Computed values

cubic ZrO₂; r2SCAN+D4 (remark: without LO-TO splitting); highest Γ-point phonon frequency 579 1/cm [experiment: ZrO2 (monoclinic, P21/c): highest zone-centre phonon 753 cm⁻¹ (powder, Raman spectroscopy)]
CdI2-type VCl2 (P-3m1); rev-vdW-DF2 (remark: in its own antiferromagnetic order); net spin moment 0.00 μ_B/atom
zinc-blende GaAs (F-43m), on the r2SCAN structure; G₀W₀@r2SCAN, plus r2SCAN's shift by spin-orbit coupling; theoretical band gap 1.35 eV [experiment: band gap 1.42 eV (300 K, bulk)]
monoclinic BiMnO₃ (C2/c); r2SCAN+D4 (remark: without LO-TO splitting); highest Γ-point phonon frequency 555 1/cm [experiment: highest zone-centre phonon 637.4 cm⁻¹ (300 K, Raman scattering)]
rock-salt LaTe (Fm3̄m); revPBE; B_0 52 GPa [experiment: bulk modulus 60.6 GPa]
C15 LaIr₂; PET-OMATPES (a learned potential that was trained on r2SCAN), at its own relaxed structure and not DFT's; E_f -0.80 eV per atom
L12 ScPt₃; vdW-DF3-opt2; E_f -1.08 eV per atom [experiment: formation enthalpy -380 kJ/mol]
rock-salt NaCl; SCAN (remark: without LO-TO splitting); highest Γ-point phonon frequency 179 1/cm [experiment: NaCl (Fm-3m): highest zone-centre phonon 164 cm⁻¹ (film, far-infrared transmission)]
FeSb₂O₄ (P4₂/mbc); r2SCANh (remark: in its own antiferromagnetic order); net spin moment 0.00 μ_B/atom
Sr₂ZnSn₂OS₆ (P4̄2₁m); PBEsol; theoretical minimum direct energy gap 1.91 eV [experiment: band gap 3.52 eV (tetragonal)]
zinc-blende ZnTe; r2SCANh; elastic stiffness constant C33 72.3 GPa; elastic stiffness constant C44 34.0 GPa; elastic stiffness constant C66 34.0 GPa [experiment: C44 30.8 GPa (cubic)]
Cr₂N (P3̄1m); vdW-DF-cx; E_f -0.53 eV per atom [experiment: formation enthalpy -125.52 kJ/mol (298 K)]
ottemannite Sn₂S₃; PBEsol; lattice parameter along the a axis 8.798 Å; b lattice parameter 3.769 Å; lattice parameter c 13.819 Å [experiment: a = 8.878, b = 3.751, c = 14.02 Å (diffraction, on the paper's own axes)]
B1 PbS; PBE; lattice parameter along the a axis 6.011 Å [experiment: a = 5.936 Å (cubic, 299 K)]
Pd (Fm-3m); vdW-DF3-opt2; lattice parameter along the a axis 3.909 Å [experiment: a = 3.89 Å (fcc, 298 K)]
K₂Ce(PO₄)₂ (I4₁/amd); rev-vdW-DF2; E_f -2.67 eV per atom
hexagonal perovskite Ba₅Nb₄O₁₅; LDA; static dielectric constant κ 47.9 [experiment: static permittivity 40 (5H hexagonal perovskite, ceramic, microwave frequency)]
EuZnGeS4 (Fddd); BLYP; site-resolved spin magnetic moment of Eu 6.79 Bohr magnetons
BiO(IO₃) (Pca2₁); B3LYP; lattice parameter along the a axis 5.812 Å; b lattice parameter 11.418 Å; lattice parameter c 5.891 Å [experiment: a = 5.658, b = 11.039, c = 5.748 Å (296 K, diffraction, on the paper's own axes)]
Ta5Ge3 (I4/mcm); revPBE+D3; E_f -0.48 eV per atom
MnGeP2 (I-42d); optB88-vdW; theoretical minimum direct energy gap 0.57 eV
EuB₆ (Pm3̄m); BLYP; B_0 145 GPa [experiment: bulk modulus 139 GPa (powder, 295 K, synchrotron X-ray diffraction to 30 GPa in neon)]
NaBa4Sb3O12 (Im-3m); HSE06+D3; average volume per atom 13.8 Å³ per atom [experiment: volume 14.18 Å³/atom (298 K, diffraction)]
K3YF6 (P21/c); vdW-DF3-opt2; average volume per atom 18.4 Å³ per atom
Li2WO4 (R-3); vdW-DF-cx; theoretical minimum direct energy gap 5.17 eV
tistarite (Ti₂O₃); optB88-vdW; isotropic modulus of rigidity 88.8 GPa; Young's modulus (isotropic average) 235 GPa; isotropic Poisson ratio ν 0.324; elastic stiffness constant C11 342 GPa; elastic stiffness constant C12 165 GPa; elastic stiffness constant C13 169 GPa [experiment: shear modulus 94.5 GPa, Poisson's ratio 0.302 (α-Al2O3 type, 296 K, Hill average of single-crystal constants, ultrasonic pulse)]
NaAsS₂ (P2₁/c), structure relaxed at the r²SCAN level; DD-r2SCANH with spin-orbit coupling; theoretical minimum direct energy gap 2.49 eV [experiment: band gap 2.23 eV]
zinc-blende BeSe (F-43m); RPBE; average volume per atom 17.8 Å³ per atom
RbAuCl₄ (C2/c); RPBE; lattice parameter along the a axis 13.273 Å; b lattice parameter 6.367 Å; lattice parameter c 11.170 Å; lattice parameter β 103.12 ° [experiment: b = 5.902 Å (crystal structure determination, on the paper's own axes)]
Sm4GaSbS9 (Aea2); BEEF-vdW; E_f -1.59 eV per atom
paraelectric SbSI (Pnma); LDA; B_0 26 GPa
CaI₂ (P3̄m1), r2SCAN+rVV10 optimized structure; HISS; theoretical band gap 4.97 eV [experiment: band gap 6.0 eV]